DFT results

LDA run on CoV2S2Se2 (space group Cm), (001) in-plane biaxial strain of +0.5% finished: density of electronic states g(E) within roughly 0.2 eV on either side of the Fermi level = 0.677 states/eV per atom, energy difference ΔE with respect to the unstrained lattice = 0.554 meV atom⁻¹, ⟨σ∥⟩ (tension positive) = 1.277 GPa
r²SCAN+D3(BJ) run on TaPtSe2Te2 (space group Pm) finished: density of electronic states g(E) within roughly 0.2 eV on either side of the Fermi level = 0.543 states/eV per atom
PBE run on Ti3NbN4 (space group P4/mmm) finished: density of electronic states g(E) within roughly 0.2 eV on either side of the Fermi level = 0.432 states/eV per atom
PBEsol run on Ba2HfTe4 (space group I4/mmm) (remark: doubtful) finished: density of electronic states g(E) within roughly 0.2 eV on either side of the Fermi level = 0.088 states/eV per atom
PBEsol run on Ti4Co5Ni (space group P4/mmm), (110) in-plane biaxial strain of +0.5% (remark: doubtful) finished: density of electronic states g(E) within roughly 0.2 eV on either side of the Fermi level = 1.159 states/eV per atom, maximum local spin moment = 0.445 μB
TPSS run on In2TeSe (space group P4/mmm) (remark: doubtful: the k-mesh, or the interpolation on it, may be too coarse) finished: density of electronic states g(E) within roughly 0.2 eV on either side of the Fermi level = 0.521 states/eV per atom, Fermi-surface average of vF = 6.421 10⁵ m/s
PBE run on Hf2RuNiSi2 (space group R-3m) (remark: doubtful) finished: density of electronic states g(E) within roughly 0.2 eV on either side of the Fermi level = 0.270 states/eV per atom
rev-vdW-DF2 run on Hf4Ga3Al (space group Pmmm) finished: density of electronic states g(E) within roughly 0.2 eV on either side of the Fermi level = 0.701 states/eV per atom
PBE run on 1T-PdTe2, (0001) in-plane biaxial strain of +3.6% finished: density of electronic states g(E) within roughly 0.2 eV on either side of the Fermi level = 0.495 states/eV per atom, Fermi-surface average of vF = 6.005 10⁵ m/s, energy difference ΔE with respect to the unstrained lattice = 22.67 meV atom⁻¹, ⟨σ∥⟩ (tension positive) = 3.754 GPa
r2SCAN run on AuIn4 (space group I4/mmm), same cell size and shape as CuIn4 finished: density of electronic states g(E) within roughly 0.2 eV on either side of the Fermi level = 0.355 states/eV per atom
rev-vdW-DF2 run on TiMoSe2Te2 (space group P3m1) finished: density of electronic states g(E) within roughly 0.2 eV on either side of the Fermi level = 0.384 states/eV per atom
RPBE run on MnFePd6 (space group P4/mmm), +0.75% biaxial strain in the (001) plane finished: density of electronic states g(E) within roughly 0.2 eV on either side of the Fermi level = 0.696 states/eV per atom, spin polarization near the Fermi level = -20.54 %, maximum local spin moment = 4.032 μB
r2SCAN run on Ru5Ir (space group R32), under uniaxial strain of -3% in the [11-20] direction, other dimensions fixed finished: density of electronic states g(E) within roughly 0.2 eV on either side of the Fermi level = 0.787 states/eV per atom, energy difference ΔE with respect to the unstrained lattice = 26.23 meV atom⁻¹, σ_uniaxial (tensile > 0) = -21.00 GPa
PBE run on TaW (space group Cmmm) finished: density of electronic states g(E) within roughly 0.2 eV on either side of the Fermi level = 0.756 states/eV per atom, Fermi-surface average of vF = 6.341 10⁵ m/s
LDA run on IrNi3Si4 (space group Pm) finished: density of electronic states g(E) within roughly 0.2 eV on either side of the Fermi level = 0.270 states/eV per atom
r2SCAN run on 1T-LiTiS2 (space group P-3m1) finished: density of electronic states g(E) within roughly 0.2 eV on either side of the Fermi level = 0.487 states/eV per atom, Fermi-surface average of vF = 3.876 10⁵ m/s
PBE+D3 run on Au4In3Sn (space group Pmm2), under uniaxial strain of -3.6% in the [001] direction, other dimensions fixed finished: density of electronic states g(E) within roughly 0.2 eV on either side of the Fermi level = 0.314 states/eV per atom
PBE run on RuPdNi2Ge4 (space group Pm), (100) in-plane biaxial strain of +0.75% finished: density of electronic states g(E) within roughly 0.2 eV on either side of the Fermi level = 0.383 states/eV per atom, energy difference ΔE with respect to the unstrained lattice = 0.660 meV atom⁻¹, ⟨σ∥⟩ (tension positive) = 0.953 GPa
LDA run on Ti3InN4 (space group Pm-3m) finished: density of electronic states g(E) within roughly 0.2 eV on either side of the Fermi level = 0.498 states/eV per atom
PBEsol run on CeRu2Si2 (space group I4/mmm), -1.5% biaxial strain in the (001) plane, other dimensions held finished: density of electronic states g(E) within roughly 0.2 eV on either side of the Fermi level = 1.101 states/eV per atom, energy difference ΔE with respect to the unstrained lattice = 10.40 meV atom⁻¹, ⟨σ∥⟩ (tension positive) = -6.607 GPa
WC run on Ir2NiCu (space group I4/mmm) finished: density of electronic states g(E) within roughly 0.2 eV on either side of the Fermi level = 1.456 states/eV per atom, Fermi-surface average of vF = 2.737 10⁵ m/s
PBE run on Cu3Au-type Pt3Zn finished: density of electronic states g(E) within roughly 0.2 eV on either side of the Fermi level = 0.975 states/eV per atom, isotropic shear modulus μ (Hill approximation) = 69.27 GPa, aggregate Young's modulus Y (VRH) = 187.5 GPa, single-crystal elastic constant C11 = 271.7 GPa, single-crystal elastic constant C12 = 183.6 GPa, single-crystal elastic constant C44 = 93.81 GPa
PBEsol run on Co2PtAl (space group Pmmm) finished: density of electronic states g(E) within roughly 0.2 eV on either side of the Fermi level = 1.163 states/eV per atom, Fermi-surface average of vF = 2.340 10⁵ m/s, spin polarization near the Fermi level = -61.82 %, maximum local spin moment = 1.111 μB, polarization-averaged intraband plasma energy = 4.833 eV, ⟨ρλ⟩ (orientational average) = 7.820 10⁻¹⁶ Ω m²
WC run on face-centered tetragonal In, P = 4 GPa (remark: doubtful: it relaxed to a cell whose proportions differ from the given one's by over 8%) finished: density of electronic states g(E) within roughly 0.2 eV on either side of the Fermi level = 0.410 states/eV per atom, Fermi-surface average of vF = 16.09 10⁵ m/s, polarization-averaged intraband plasma energy = 11.26 eV, unscreened plasma energy in the basal plane = 11.07 eV, unscreened plasma frequency along c = 11.62 eV, ⟨ρλ⟩ (orientational average) = 6.661 10⁻¹⁶ Ω m² [experiment: In (I4/mmm) at ambient pressure: plasma energy 10.9 eV (unrestricted Drude plus two-Lorentz fit)]
revPBE run on NbOSe, atomically thin sheet finished: density of electronic states g(E) within roughly 0.2 eV on either side of the Fermi level = 1.216 states/eV per atom
PBEsol run on Ag2Mg2CO (space group R3m) finished: density of electronic states g(E) within roughly 0.2 eV on either side of the Fermi level = 0.291 states/eV per atom
r²SCAN+rVV10 run on AuAgSb3 (space group C2) finished: density of electronic states g(E) within roughly 0.2 eV on either side of the Fermi level = 0.406 states/eV per atom
LAK run on Al4As2NSb (space group Pm) finished: density of electronic states g(E) within roughly 0.2 eV on either side of the Fermi level = 0.092 states/eV per atom
LDA run on NbMoS3Se (space group P3m1), P = 0.5 GPa finished: density of electronic states g(E) within roughly 0.2 eV on either side of the Fermi level = 0.457 states/eV per atom
PBE run on InGaBN3 (space group I4mm) finished: density of electronic states g(E) within roughly 0.2 eV on either side of the Fermi level = 0.135 states/eV per atom
rSCAN run on Si3C (space group R3m), uniaxial strain ε = -4.5% along [1-100] finished: density of electronic states g(E) within roughly 0.2 eV on either side of the Fermi level = 0.201 states/eV per atom, Fermi-surface average of vF = 8.027 10⁵ m/s
WC run on Mo2ReS5Se, sheet, +2% uniaxial strain along a shortest lattice vector, other dimensions held finished: density of electronic states g(E) within roughly 0.2 eV on either side of the Fermi level = 0.427 states/eV per atom